Calculated properties

Measurements on unstrained HfW2 (Fd-3m) find a volume of 18.23 Å³/atom (diffraction). Within PET-OMAD-S (machine-learned potential), C15 HfW2 (Fd-3m) (+1% uniaxial strain along [111]) is found to have a V/N of 18.0 Å^3/atom.
Ga<sub>3</sub>P<sub>2</sub>As (I-4m2) was studied in PET-MAD-S 1.6 (machine-learned potential), where its V/N equals 21.1 Å^3/atom.
Within DFT (PBEsol), AlBN<sub>2</sub> (R3m) (biaxially strained by -0.8% in the (0001) plane) is found to have a V/N of 8.1 Å^3/atom.
In the lab, CuInSe2 (I-42d) shows a volume of 24.30 Å³/atom (293 K, diffraction). Within PBEsol+D3, chalcopyrite CuInSe2 (I-42d) is found to have a V/N of 23.8 Å^3/atom.
Experimentally, NaCl (Fm-3m) has a volume of 22.19 Å³/atom (diffraction). Within DFT-LDA, sodium chloride is found to have a V/N of 20.6 Å^3/atom.
Within vdW-DF, Au<sub>3</sub>Pb (Pm-3m) is found to have a V/N of 22.4 Å^3/atom.
In the lab, unstrained ScRu (Pm-3m) shows a volume of 16.43 Å³/atom (diffraction). Within DFT (PBEsol), CsCl-type ScRu (biaxially strained by -0.5% in the (001) plane) is found to have a V/N of 15.8 Å^3/atom.
In the lab, unstrained ZnSe (F-43m) shows a volume of 22.55 Å³/atom (diffraction). zinc selenide (biaxially strained by +1.6% in the (001) plane) was studied in Stillinger-Weber (force field), where its V/N equals 23.1 Å^3/atom.
YAlN<sub>2</sub> (P3m1) (biaxially strained by +3% in the (0001) plane) was studied in DFT-LDA, where its V/N equals 14.0 Å^3/atom.
Experiment gives YS (Fm-3m) a volume of 20.65 Å³/atom (diffraction). rock-salt YS (Fm-3m) was studied in MS2, where its V/N equals 20.9 Å^3/atom.
In the lab, InAs (F-43m) shows a volume of 27.79 Å³/atom (diffraction). indium arsenide was studied in PBE+D3(BJ), where its V/N equals 28.9 Å^3/atom.
AlBNP (P3m1) was studied in PET-MAD-S 1.6 (machine-learned potential), where its V/N equals 11.5 Å^3/atom.
Within PET-OMAD-S (machine-learned potential), ordered ZnSe<sub>0.5</sub>S<sub>0.5</sub> (P-4m2) is found to have a V/N of 20.7 Å^3/atom.
Within DFT (PBE), NiAs-type scandium monotelluride is found to have a V/N of 25.6 Å^3/atom.
Experiment gives KO (Cmce) a volume of 19.10 Å³/atom (diffraction). potassium peroxide (P6<sub>3</sub>/mmc) was studied in PET-OMAD-S (machine-learned potential), where its V/N equals 17.6 Å^3/atom.
As measured, unstrained Ca3NSb (Pm-3m) has a volume of 22.87 Å³/atom (diffraction). Within DFT (PBE), Ca<sub>3</sub>NSb (Pm-3m) (+1.2% strain applied along the [001] axis) is found to have a V/N of 23.3 Å^3/atom.